Within rVV10, B$_{2}$PN in Amm2 is found to have a volume per atom of 12.7 A^3/atom.
Ge$_{2}$Si in I$\bar{4}$m2 was studied in DFT (LDA), where its volume per atom equals 21.0 A^3/atom.
Within DFT-PBEsol, IrSiGe in Pmn2$_{1}$ is found to have a volume per atom of 16.1 A^3/atom.
CaGa$_{2}$ in P6$_{3}$/mmc was studied in BLYP, where its volume per atom equals 23.0 A^3/atom.
Within rVV10, Cu2MoBr6 in R-3 (remark: doubtful) is found to have a volume per atom of 25.2 A^3/atom.
Within PET-MAD-S 1.6 (machine-learned potential), Ta$_{2}$TiCo$_{9}$ in P$\bar{3}$m1 is found to have a volume per atom of 11.5 A^3/atom.
ZrOs in R$\bar{3}$m was studied in PET-OMAD-S (machine-learned potential), where its volume per atom equals 17.1 A^3/atom. Experimentally, ZrOs (Pm-3m) has a volume of 17.37 Å³/atom (diffraction).
Na$_{2}$PbHgCl$_{6}$ in R3 (-1.5% [1$\bar{1}$00] uniaxial strain) was studied in DFT (LDA), where its volume per atom equals 24.4 A^3/atom.
InSCl in R3m was studied in rev-vdW-DF2, where its volume per atom equals 27.7 A^3/atom.
Within DFT-r2SCAN, AgCu$_{2}$Al in P4/mmm is found to have a volume per atom of 13.6 A^3/atom.
Within HSE12s, Mg2HfS3O in Cm is found to have a volume per atom of 21.1 A^3/atom.
Within DFT-r2SCAN, Pb$_{6}$HgTe$_{7}$ in I4/mmm is found to have a volume per atom of 34.1 A^3/atom.
Zr4C2SSe in P-6m2 was studied in DFT-r2SCAN, where its volume per atom equals 16.0 A^3/atom.
Within DFT-HSE06, L10 AuCu (+1% [110] uniaxial strain) is found to have a volume per atom of 14.8 A^3/atom. In experiments on unstrained AuCu (P4/mmm), the volume is 14.39 Å³/atom (diffraction).
SrLaPt2Zn2 in P-3m1 was studied in DFT-PBEsol, where its volume per atom equals 22.3 A^3/atom.
Within rigid-ion Morse (force field), antifluorite lithium oxide (-3% (110) biaxial strain) is found to have a volume per atom of 8.0 A^3/atom. Experimentally, unstrained Li2O (Fm-3m) has a volume of 8.19 Å³/atom (diffraction).